Simulation summary

1. Na₄SnS₄ (space group P4̄2₁c, tetragonal), (001) face, film thickness 7.0 Å: WC ionization energy 5.73 eV
2. BaCa2NSb (space group P4/mmm): DFT-PBEsol bulk modulus 52 GPa
3. AlFe₂Si (space group Fm3̄m, cubic), (110) face, film thickness 3.9 Å: DFT-PBEsol (remark: doubtful) work function 4.86 eV
4. tetragonal ZrO₂, (100) face, film thickness 5.4 Å: DFT-PBE electron affinity 1.99 eV; vs lab value: ZrO2 (phase not stated): electron affinity = 2.5 eV
5. CuPt-ordered Ga2PAs (space group R3m), (11-20) surface, 11.8 Å film: TPSS ionization energy 5.09 eV
6. Ag (space group Fm-3m), (111) surface, 7.2 Å film: MEAM (force field) surface energy 0.83 J/m²; vs lab value: Ag (Fm-3m): mean surface energy = 1.1 J/m² (solid-vapour, at the melting point)
7. ordered NbAs₀.₂₅P₀.₇₅ (space group C2, monoclinic), Si_P center (site 1 of 2), 16.7% Si doping: DFT (r2SCAN) (remark: doubtful: the average over energy may be far from the value at the Fermi level itself, and can even change the other way) density of states within about 0.4 eV of the Fermi level 0.341 states/eV per atom
8. Ga₂Al₂Se₃S (space group P3m1, trigonal): vdW-DF2 (remark: doubtful: it includes the strain energy of another functional's geometry) formation energy -0.78 eV per atom
9. ordered Zr₀.₅Ti₀.₅Si (space group Pmn2₁, orthorhombic), (100) face, film thickness 5.6 Å: DFT-PBE surface energy 1.82 J/m²
10. NbAs (space group I4₁md, tetragonal), (110) face, film thickness 7.3 Å: DFT-PBEsol mean distance to the nearest neighbour 2.535 Å, distance between the film's outermost nuclei 6.348 Å, shortest distance between two atoms 2.462 Å
11. zircon-type TbVO₄: DFT-PBE volume 13.9 Å³ per atom; vs lab value: volume = 13.44 Å³/atom (diffraction)
12. Li₂TaNbO₆ (space group R3̄, rhombohedral): WC hole mass (harmonic mean over directions) 1.797 m_e